Q: What does SevenNet-l3i5 (machine-learned potential) give for LaZrCo2Si2 [P-3m1, no. 164] (biaxially strained by -3% in the (0001) plane, cell otherwise fixed)?
A: The lowest zone-centre optic mode frequency (negative when imaginary) is 94.60 cm⁻¹.

Task: estimate the r2SCAN result for Rb2Na2TiSe4 [C222, no. 21].
Answer: orientationally averaged effective hole mass (harmonic average) 1.330 m₀ and maximum zone-centre vibrational frequency of the computational cell 346.9 cm⁻¹

Q: What does r2SCAN give for Na2YBiO4 [P2/m]?
A: The volume per atom is 14.4 Å³/atom.

Task: estimate the PBEsol result for HfZrGe2As2 [P4mm] (remark: without LO-TO splitting).
Answer: top zone-centre optical mode 234 cm⁻¹

Task: estimate the MS0 result for Co2PdPt5 [I4/mmm, no. 139] (uniaxially strained by +2.4% along [001]).
Answer: calculated electronic band gap 0.00 eV

Task: estimate the HSE06 result for Ti4IrAu [P4/mmm] (on the lattice of Ti4IrCu).
Answer: D(E) averaged from about 0.2 eV below to about 0.2 eV above EF 0.302 states/eV per atom

Task: estimate the HSE06 result for ordered In0.75Ga0.25N [I-42m, no. 121] ((001) biaxial strain, ε = +3%).
Answer: calculated electronic band gap 0.76 eV

Task: estimate the SevenNet-0 (machine-learned potential) result for InSnSb [P3m1, no. 156].
Answer: volume per atom 30.4 Å³/atom

Q: What does HISS give for Pb3ZnS4 [P4/mmm]?
A: The bulk modulus K is 51 GPa.

Task: estimate the PET-OMAD-S (machine-learned potential) result for beta-MoSi2 [P6222] (+3.6% shear strain between [1-100] and [0001]) (remark: without LO-TO splitting).
Answer: top zone-centre optical mode 404 cm⁻¹
When unstrained MoSi2 (I4/mmm) is measured, the highest zone-centre phonon is 440 cm⁻¹ (Raman scattering).

Q: What does MS2 give for IrGaS [Pmn2_1, no. 31]?
A: The volume per atom is 16.0 Å³/atom.

Q: What does PBEsol give for LaRu2 [Fd-3m] (on the lattice of LaCo2)?
A: The D(E) averaged from about 0.2 eV below to about 0.2 eV above EF is 1.277 states/eV per atom.

Task: estimate the PET-OMAD-S+D3(BJ) (machine-learned potential) result for GaBNAs [P-6m2, no. 187] ((0001) biaxial strain, ε = -1%).
Answer: E(ε) − E(0) 5.133 meV atom⁻¹ and average in-plane stress (σxx + σyy)/2 (tensile > 0) -5.595 GPa

Task: estimate the r2SCAN result for orthorhombic WP2 (+4.5% [010]/[100] shear strain).
Answer: resistivity ρ at 300 K 34.9 μΩ·cm

Task: estimate the r2SCAN result for Ca2RhNiZn [Imm2, no. 44] (at 3 gigapascals).
Answer: volume per atom 18.7 Å³/atom

Q: What does PBEsol give for SrCaAu2Ga2 [P-3m1, no. 164]?
A: The D(E) averaged from about 0.2 eV below to about 0.2 eV above EF is 0.571 states/eV per atom, the intraband plasma frequency ωp (isotropic average) is 4.814 eV, the basal-plane Drude plasma energy ħω_p is 5.223 eV, the bare c-axis plasma frequency ωp,c is 3.868 eV, the (ρλ)_avg over directions is 13.75 10⁻¹⁶ Ω m² and the basal-plane resistivity scaling figure of merit (ρ0λ) is 12.26 10⁻¹⁶ Ω m².